Calculated properties

When Fe5CoRh2 [I4/mmm, #139] ((001) plane strained biaxially by -2.25%) is calculated with GGA-PBEsol, the lattice parameter along the a axis is 5.652 Å, the c is 5.970 Å, the density ρ is 9.471 g/cm³, the average nearest-neighbor distance is 2.494 Å, the distance from iron to the closest atom in its first coordination shell is 2.494 Å and the maximum first-shell Fe–neighbour separation r_max is 2.494 Å.
When MgIn2SnN4 [I-42m, #121] is calculated with HSE, the calculated lowest direct bandgap is 1.365 eV and the harmonic mean of the directional hole effective masses is 0.326 m_e.
When Pb3Hg2ZnTe6 [Cm, #8] is calculated with DFT-LDA (remark: doubtful: it includes the strain energy of another functional's geometry), the E_f is -0.12 eV atom⁻¹.
When CdGeTeO6 [P-31m, #162] ((0001) plane strained biaxially by -1.5%) is calculated with r²SCAN+D3(BJ), the lattice parameter along the a axis is 5.085 Å, the c is 9.783 Å, the density ρ is 6.195 g/cm³, the average nearest-neighbor distance is 1.940 Å, the distance from germanium to the closest atom in its first coordination shell is 1.897 Å and the maximum first-shell Ge–neighbour separation r_max is 1.897 Å.
We ran r²SCAN+D3(BJ) on WMo2S2Te4 [P3m1] (-1% uniaxial strain along [11-20]) and found that its lattice parameter along the a axis is 3.390 Å, its c is 21.07 Å, its density ρ is 7.574 g/cm³, its average nearest-neighbor distance is 2.612 Å, its distance from tungsten to the closest atom in its first coordination shell is 2.455 Å and its maximum first-shell W–neighbour separation r_max is 2.467 Å.
We ran DFT-LDA on ilmenite AgSbO3 [R-3, #148] (remark: doubtful: it relaxed to a cell whose proportions differ from the given one's by over 8%) and found that its mean atomic volume is 13.2 Å3/atom. When AgSbO3 (Fd-3m) is measured, the volume is 13.44 Å³/atom (298 K, diffraction).
We ran r²SCAN on Y3CuAg2Ga3 [P-62m, #189] and found that its density ρ is 6.908 g/cm³, its average nearest-neighbor distance is 2.749 Å, its lattice parameter along the a axis is 7.221 Å, its c is 4.019 Å and its mean distance between the gallium site and the 6 closest atoms is 2.777 Å.
When K2BaMnV2O8 [P-3m1, #164] (+2% (11-20) biaxial strain, out-of-plane dimension fixed) is calculated with GGA-PBEsol, the net spin moment is 0.36 μB/atom.
We ran LAK on Li2Ti7Nb6O30 [P3, #143] (remark: doubtful) and found that its harmonic mean of the directional hole effective masses is 2.931 m_e.
When NbSn4S6Se4 [P3m1, #156] is calculated with optB88-vdW, the E_f is -0.49 eV atom⁻¹.
We ran r²SCAN on Zr2Cu3AgGe4 [C222, #21] and found that its mean atomic volume is 16.1 Å3/atom.
We ran GGA-PBEsol on Mg3Au2Zn [Cmmm] and found that its E_f is -0.44 eV atom⁻¹.